Calculations on Bi2Sb4SeTe8 (Cm) with MACE-MPA-0+D3(BJ) (machine-learned potential) yield a volume of 31.8 Å³/atom. With LDA, we obtain for RbLaSe2 (R-3m) a volume of 31.8 Å³/atom. Measurements on RbLaSe2 (R-3m) find a volume of 33.60 Å³/atom (153 K, diffraction). Calculations on Au3Cu (Pmmn) (-0.8% biaxial strain in the (001) plane) with SevenNet-l3i5 (machine-learned potential) yield an energy relative to the unstrained cell of 0.770 meV/atom and a mean in-plane stress, positive in tension of -0.939 GPa. Calculations on C16H11ClO (P1) with G0W0+BSE yield a binding energy of the lowest direct exciton of 1.864 eV and an energy of the lowest bright exciton of 3.387 eV.